Calculated properties

- W3MoTeSe7 in Pm: GFN1-xTB (tight binding) (remark: doubtful: it relaxed to a cell whose proportions differ from the given one's by over 8%) V/N 19 Å³ per atom
- rock-salt KF: DFT (PBEsol) V/N 19 Å³ per atom; vs experiment: volume 19.11 Å³/atom (diffraction)
- RbKCl2 in P4/mmm: PW91 V/N 35 Å³ per atom
- YIn2N3 in C2/c, -4.5% biaxial strain in the (001) plane: DFT (PBEsol) V/N 12 Å³ per atom
- monoclinic ordered Al₀.₆₂₅In₀.₃₇₅P₀.₂₅As₀.₂₅Sb₀.₅ in Cm: PET-OMat-S (machine-learned potential) V/N 28 Å³ per atom
- tetragonal ordered BaZr₀.₅Ti₀.₅O₃ in P4/mmm, at p = 2 GPa: rev-vdW-DF2 V/N 14 Å³ per atom
- Sn3Ge4Si3 in Cm, -1% biaxial strain in the (001) plane: DFT-LDA V/N 24 Å³ per atom
- tetragonal ordered KAgSe₀.₅Te₀.₅ in P4mm: PET-OMat-S+D3(BJ) (machine-learned potential) V/N 27 Å³ per atom
- tetragonal ScTaO₄ in I-4m2, -1.5% uniaxial strain parallel to [100]: AM05 V/N 13 Å³ per atom
- monoclinic MoMn₂P₁₂ in C2/c: DFT (PBE) V/N 15 Å³ per atom
- tetragonal AlPO₄ in I-4, ε_biax = -2.25% in the (001) plane: r2SCAN meta-GGA V/N 15 Å³ per atom; vs experiment: unstrained AlPO4 (I-4): volume 12.94 Å³/atom (diffraction)
- monoclinic ordered Zn₃Mo₀.₅W₀.₅N₄ in Pm, ε_biax = +1% in the (010) plane: DFT (PBEsol) V/N 12 Å³ per atom
- Ba2ZrTe4 in I4/mmm: RPBE V/N 40 Å³ per atom
- monoclinic ordered Hf₀.₅Ti₀.₅IrSi₂ in Pm, -1% uniaxial strain parallel to [010]: rVV10 V/N 15 Å³ per atom
- monoclinic In₂GeSiO₇ in Cm, ε_biax = +3% in the (001) plane: MACE-MPA-0 (machine-learned potential) V/N 13 Å³ per atom
- tetragonal NbNi₉Ga₂ in P4/mmm, ε_biax = +1% in the (001) plane: DFT (PBEsol) V/N 11 Å³ per atom